Compound & Symmetry & System & experiment & Theory & Remark & Result \\
\hline
TiCl2 & P-3m1 & - & - & PBE+D3(BJ) & - & electronic density of states near the Fermi level (within about 0.2 eV) 0.660 states/eV per atom; spin polarisation in the vicinity of the Fermi level 14.80 % \\
orthorhombic Na$_2$Ge$_2$Se$_5$ & Cmcm & -1.6% strain applied along the [010] axis & - & PBEsol & - & strain energy per atom 0.415 meV atom⁻¹; uniaxial stress (+ tensile, − compressive) -0.214 GPa \\
trigonal Ga$_3$PAs$_2$ & P3m1 & under biaxial strain of +1.5% in the (0001) plane, other dimensions fixed & - & SevenNet-0 (machine-learned potential) & - & lowest optical phonon frequency at Γ (imaginary shown as negative) 59.42 cm-1 \\
cubic BiFePbBaO$_6$ & F-43m & ferromagnetic configuration & - & LDA & - & magnetization M 0.30 Bohr magnetons per atom \\
orthorhombic Ga$_3$As$_2$Sb & Imm2 & under biaxial strain of -1% in the (100) plane & - & HSE06@PBE & - & calculated band gap E$_g$ 0.90 eV \\
Ni2In3 & P-3m1 & +2% biaxial strain in the (0001) plane & unstrained Ni2In3 (P-3m1): volume = 17.65 Å³/atom (diffraction) & PBE & - & V/N 18.8 A^3/atom \\
tetragonal PbSnSeTe & P4/mmm & +1.5% strain applied along the [001] axis & - & r2SCAN & - & lattice parameter along the a axis 4.461 Å; lattice parameter c 6.372 Å; theoretical density 6.973 g/cm3; mean NN distance 3.154 Å; minimum distance from Te to its nearest neighbors 3.154 Å; first-shell Te bond distance (max.) 3.186 Å \\
tetragonal AgCu$_2$Ni & P4/mmm & - & - & PBE & without LO-TO splitting & ω$_{max}$(Γ) 227 cm-1 \\
rhombohedral Sn$_2$Au$_3$Ni$_3$ & R-3m & - & - & r2SCAN & - & lattice parameter along the a axis 4.316 Å; lattice parameter c 24.14 Å; theoretical density 12.85 g/cm3; mean NN distance 2.596 Å; minimum distance from Sn to its nearest neighbors 2.497 Å; first-shell Sn bond distance (max.) 2.902 Å \\
SrZrZn6Ge3 & P-6 & - & - & PET-MAD-S 1.6 (machine-learned potential) & without LO-TO splitting & ω$_{max}$(Γ) 252 cm-1 \\
rhombohedral TiSiC$_2$ & R3m & under biaxial strain of -2% in the (0001) plane & - & PBEsol & - & calculated direct gap E$_g$,dir 1.310 eV \\
orthorhombic hafnium oxide & Pca2$_1$ & - & - & LDA & - & total energy relative to the CaF₂-type structure -39.12 meV atom⁻¹ \\